Relaxed structures from a DFT study of Ni on Al's site in AlAs (F-43m)

They can include metastable forms and reference structures, such as a clean host or a free molecule. Learned potentials proposed many of the starting structures, and made any amorphous part.

A periodic cell (Al26As27Ni, net moment 1 μB), relaxed in DD-RSH-CAM:
54
Lattice="-8.5181 0 8.5181 0 8.5181 8.5181 -8.5181 8.5181 0" pbc="T T T"
Al -5.678 5.683 0.007
Al -2.804 0.024 2.807
Al -8.506 5.682 2.835
Al -2.827 5.656 2.831
As -4.254 4.242 4.258
As -7.083 7.091 4.262
As -9.916 9.934 4.256
Al -5.705 0.025 5.706
Al -11.352 5.685 5.677
Al -5.681 5.657 5.683
Al -8.502 8.508 5.678
Al -11.349 11.344 5.678
As -7.098 4.234 7.102
As -9.93 7.098 7.1
As -4.258 7.09 7.085
As -12.773 9.936 7.11
As -7.086 9.941 7.09
As -9.934 12.766 7.094
Ni -8.522 0.114 8.507
Al -8.512 5.664 8.515
Al -2.826 5.686 8.508
Al -11.353 8.509 8.525
Al -5.673 8.508 8.506
Al -14.2 11.347 8.549
Al -8.513 11.349 8.516
As -9.925 4.236 9.93
As -12.766 7.09 9.947
As -7.098 7.099 9.932
As -9.94 9.941 9.941
As -4.254 9.936 9.92
As -12.768 12.787 9.931
As -7.093 12.765 9.936
As -9.908 15.586 9.917
As -15.572 9.924 9.978
Al -16.996 11.349 11.349
Al -5.672 5.687 11.354
Al -14.18 8.52 11.367
Al -8.523 8.509 11.355
Al -5.675 11.345 11.353
Al -11.359 11.362 11.361
As -9.943 7.089 12.769
As -12.772 9.933 12.774
As -7.108 9.937 12.773
As -15.613 12.788 12.778
As -9.931 12.788 12.769
As -12.772 15.638 12.776
Al -8.518 5.685 14.2
Al -11.364 8.52 14.18
Al -14.184 11.362 14.188
Al -8.545 11.353 14.196
As -9.984 9.944 15.56
As -12.777 12.789 15.616
As -15.631 15.585 15.637
Al -11.349 11.353 17.003

A periodic cell (Al26As27Ni, charge -1, net moment 2 μB), relaxed in HSE06:
54
Lattice="-8.5181 0 8.5181 0 8.5181 8.5181 -8.5181 8.5181 0" pbc="T T T"
As -4.252 4.253 4.263
As -7.092 7.091 4.261
As -9.939 9.936 4.254
Al -5.68 5.668 5.69
Al -8.516 8.513 5.672
Al -11.347 11.352 5.687
As -7.1 4.237 7.102
As -9.937 7.095 7.099
As -4.251 7.093 7.099
As -12.781 9.937 7.096
As -7.094 9.937 7.099
As -9.934 12.788 7.101
Ni -8.551 0.07 8.491
Al -8.516 5.664 8.518
Al -11.363 8.514 8.519
Al -5.667 8.514 8.52
Al -14.214 11.321 8.55
Al -8.514 11.364 8.521
Al -11.328 14.22 8.548
As -9.933 4.237 9.934
As -12.775 7.091 9.943
As -7.096 7.097 9.938
As -15.626 9.881 9.929
As -9.936 9.937 9.94
As -4.248 9.936 9.943
As -12.779 12.78 9.928
As -7.092 12.784 9.943
As -9.879 15.656 9.898
Al -14.203 8.528 11.35
Al -17.003 11.322 11.339
Al -8.538 14.217 11.337
Al -11.328 17.007 11.335
Al -11.344 5.668 11.354
Al -8.515 8.514 11.367
Al -11.363 11.361 11.359
Al -5.676 11.351 11.358
Al -14.191 14.188 11.362
As -9.935 7.094 12.783
As -12.785 9.936 12.769
As -7.091 9.936 12.786
As -15.625 12.781 12.775
As -9.934 12.787 12.77
As -12.779 15.625 12.775
Al -11.363 8.532 14.19
Al -8.549 11.34 14.199
Al -14.194 11.362 14.19
Al -17.005 14.221 14.226
Al -11.363 14.192 14.19
Al -14.22 17.008 14.226
As -9.967 9.931 15.582
As -12.784 12.788 15.62
As -15.658 15.66 15.675
Al -11.353 11.339 17.002
Al -14.218 14.219 17.015
